DFT results

Crystal	Symmetry	System	Theory	Volume [A^3/atom]	experimental value
Ag2Au3Zn intermetallic	P4/mmm	-	PBEsol	16.3	-
Mg2HfZn3 intermetallic	P4/mmm	-	PBEsol	17.1	-
ordered Rb0.5K1.5ZnAsH	Pm	-2.4% uniaxial deformation along [001]	r2SCAN	26.0	-
ordered In0.5Al0.25Ga0.25P0.75As0.25	Cm	under biaxial strain of +0.5% in the (010) plane	r2SCAN	23.7	-
Sc3ZnGa2 intermetallic	P4/mmm	-	r²SCAN+D3(BJ)	18.2	-
ordered YSc0.5In0.5N2	P4/mmm	-	PBEsol	13.2	-
CsNaLiTaS4	I-4	under 4 GPa pressure	vdW-DF3-opt2	24.0	-
ordered Rb0.8K0.2H	R-3m	-	r2SCAN	26.1	-
Sr2Bi2O2S3	C2/m	-	MACE-MPA-0+D3(BJ) (machine-learned potential)	22.3	-
Li6YLuBi4 intermetallic	C2/m	-	HISS	22.3	-
Mg3Zn3SiO8	C2/m	-	PBEsol	9.8	-
SrZrO3	Imma	-	r2SCAN	14.0	SrZrO3 (Pnma): volume 13.79 Å³/atom (diffraction)